First-principles data

| crystal | space group | case | method | remark | average volume per atom [Å^3/atom] | measured |
|---|---|---|---|---|---|---|
| MoCu4 | I4/mmm | - | PBEsol | - | 12.1 | - |
| MgPb2Se3 | P-3m1 | - | PBEsol | - | 25.7 | - |
| Mg4GeSe5 | I4/m | - | r2SCAN | - | 21.0 | - |
| La4Te3SeCl4 | Fmm2 | - | HSE06+D3(BJ) | - | 33.9 | - |
| face-centered tetragonal indium | - | - | PBEsol | - | 25.5 | volume = 26.14 Å³/atom (diffraction) |
| Au2GeSiS4 | Fmm2 | - | LDA | - | 19.9 | - |
| Zn4AlGa3O10 | Fmm2 | - | PBEsol | - | 10.5 | - |
| TaSi5Mo2Ru4 | I4/mmm | - | rMS-RPBEl | - | 13.5 | - |
| InGa3SbAs3 | Pm | - | PBEsol | - | 25.4 | - |
| In2AlP2As | Cm | P = 1.5 GPa | HSE06 | - | 24.2 | - |
| MnPt2Ga | P4/mmm | - | r2SCAN | not the ground state | 14.7 | - |
| LiCuAl2S4 | I-4 | - | optB88-vdW | - | 19.2 | - |